Calculated properties

Task: estimate the r2SCAN+rVV10 result for TiWO5 in No. 2.
Answer: computed direct gap E_g^dir 2.37 eV

Q: What does DFT-r2SCAN give for α-molybdenum trioxide (ISPIN = 1)?
A: The computed direct gap E_g^dir is 3.26 eV.
In experiments on MoO3 (orthorhombic alpha-MoO3, Pnma), the smallest direct gap is 3.2 eV (nanostructure, diffuse reflectance spectroscopy).

Q: What does DFT-HSE06 give for CsVWO6 in No. 46?
A: The computed direct gap E_g^dir is 4.08 eV, the crystal density is 5.77 g/cm³ and the energy above the lowest-energy combination of other phases is 13 meV per atom.

Task: estimate the DFT-HSE06 result for vanadium monotelluride in No. 129.
Answer: computed direct gap E_g^dir 0.75 eV

Task: estimate the DFT-r2SCAN result for (NO2)Zr2(AsO4)F6 in I41md.
Answer: computed direct gap E_g^dir 2.80 eV

Q: What does DFT-HSE06 give for AgBSe2 in No. 122?
A: The computed direct gap E_g^dir is 2.62 eV.

Q: What does r2SCAN+rVV10 give for Sn2SiO4 in No. 141?
A: The computed direct gap E_g^dir is 1.90 eV.

Q: What does r2SCAN+rVV10 give for Nb3SbS6 in No. 193?
A: The computed direct gap E_g^dir is 0.50 eV.

Task: estimate the DFT-HSE06 result for La2MgGeO6 in P-1.
Answer: computed direct gap E_g^dir 5.33 eV

Task: estimate the DFT-HSE06 result for Cs2Na2Tc2O3(PO4)2 in No. 155.
Answer: computed direct gap E_g^dir 3.10 eV, crystal density 4.09 g/cm³ and energy above the lowest-energy combination of other phases 42 meV per atom

Q: What does r2SCAN+rVV10 give for RhZrSbSe5 in No. 12?
A: The computed direct gap E_g^dir is 0.81 eV.

Task: estimate the DFT-r2SCAN result for Sr2Ca2MnFeNb2O11F in No. 9.
Answer: computed direct gap E_g^dir 0.37 eV

Q: What does DFT-HSE06 give for silicon monosulfide in No. 15?
A: The computed direct gap E_g^dir is 2.19 eV.

Q: What does r2SCAN+rVV10 give for Bi2PdHfO6 in No. 7?
A: The computed direct gap E_g^dir is 1.10 eV.

Q: What does DFT-HSE06 give for linnaeite (tricobalt tetrasulfide)?
A: The computed direct gap E_g^dir is 2.10 eV.

Q: What does DFT-HSE06 give for LaY2AlO6 in No. 36?
A: The computed direct gap E_g^dir is 6.20 eV.

Task: estimate the DFT-HSE06 result for Ba2Ni2O5 in No. 155.
Answer: computed direct gap E_g^dir 3.39 eV, crystal density 4.68 g/cm³ and energy above the lowest-energy combination of other phases 69 meV per atom

Task: estimate the DFT-HSE06 result for Li6Mn2O5F3 in No. 9.
Answer: computed direct gap E_g^dir 2.81 eV, crystal density 3.54 g/cm³ and energy above the lowest-energy combination of other phases 65 meV per atom

Task: estimate the r2SCAN+rVV10 result for W2S5 in No. 160.
Answer: computed direct gap E_g^dir 1.05 eV

Task: estimate the r2SCAN+U result for CaCu2AuTc4O12 in No. 71.
Answer: computed direct gap E_g^dir 0.16 eV

Q: What does DFT-HSE06 give for MnAlSiPS3 in No. 156?
A: The computed direct gap E_g^dir is 2.02 eV.

Q: What does DFT-r2SCAN give for copper zirconate in No. 4?
A: The computed direct gap E_g^dir is 1.14 eV.

Q: What does DFT-HSE06 give for Y2ZnS4 in No. 62?
A: The computed direct gap E_g^dir is 3.38 eV.

Q: What does DFT-HSE06 give for NaCaCrVO4 in No. 10?
A: The computed direct gap E_g^dir is 2.36 eV.